{"compound": "Ga2 Se2 Te1", "space_group": "#109", "system": "(100)-plane biaxial strain: +1%", "method": "MS-PBEl", "volume [Å³/atom]": 30.7, "lab value": "unstrained Ga2 Se2 Te1 (I41md): volume 28.26 Å³/atom (diffraction)"}
{"compound": "Sr2HfNbO6", "space_group": "P4/mmm", "method": "optB88-vdW", "volume [Å³/atom]": 13.8}
{"compound": "Al5 As6 In2 Sb1", "space_group": "#160", "system": "+1.5% axial strain in the [1-100] direction", "method": "PET-MAD-S 1.6 (machine-learned potential)", "volume [Å³/atom]": 25.4}
{"compound": "Ag1 Br5 Cl1 Cs2 Pb1", "space_group": "#107", "method": "DFT-LDA", "volume [Å³/atom]": 32.5}
{"compound": "Au4 Sb2 Sr1", "space_group": "#166", "method": "r2SCAN meta-GGA", "volume [Å³/atom]": 23.7}
{"compound": "Co4 Cu1 Se8", "space_group": "#216", "system": "(111)-plane biaxial strain: -1%", "method": "PET-OMat-S (machine-learned potential)", "volume [Å³/atom]": 18.8}
{"compound": "Nb2 W9", "space_group": "#12", "method": "r2SCAN meta-GGA", "volume [Å³/atom]": 16.3}
{"compound": "Cu1 Mg2 S4 Sc1", "space_group": "#25", "method": "DFT (PBEsol)", "volume [Å³/atom]": 21.5}
{"compound": "Co2 Mn1 Pt1", "space_group": "#123", "method": "SevenNet-l3i5 (machine-learned potential)", "volume [Å³/atom]": 12.6}
{"compound": "Cr1 P1 S2", "space_group": "#12", "method": "HSE12s", "volume [Å³/atom]": 18.4}
{"compound": "silver dicyanamide", "space_group": "#62", "system": "4 GPa", "method": "PET-MAD-S 1.6 (machine-learned potential)", "volume [Å³/atom]": 12.3, "lab value": "AgC2N3 (Pnma) at ambient pressure: volume 14.53 Å³/atom (diffraction)"}
{"compound": "Al4 Cu2 Mo1 Nb1", "space_group": "#115", "method": "MACE-MPA-0 (machine-learned potential)", "volume [Å³/atom]": 14.8}
{"compound": "Cd2 Pb1 Se2 Te1", "space_group": "#156", "method": "MACE-MPA-0 (machine-learned potential)", "volume [Å³/atom]": 27.5}
{"compound": "Ta2Ru3IrCo2", "space_group": "Pmm2", "method": "SevenNet-0 (machine-learned potential)", "volume [Å³/atom]": 14.1}
{"compound": "Ca1 In2 O6 Si1", "space_group": "#9", "method": "HSE06 hybrid DFT", "volume [Å³/atom]": 13.2}
{"compound": "Lu2Si2O7", "space_group": "C2/m", "method": "DFT (PBEsol)", "volume [Å³/atom]": 12.5, "lab value": "volume 12.51 Å³/atom (293 K, diffraction)"}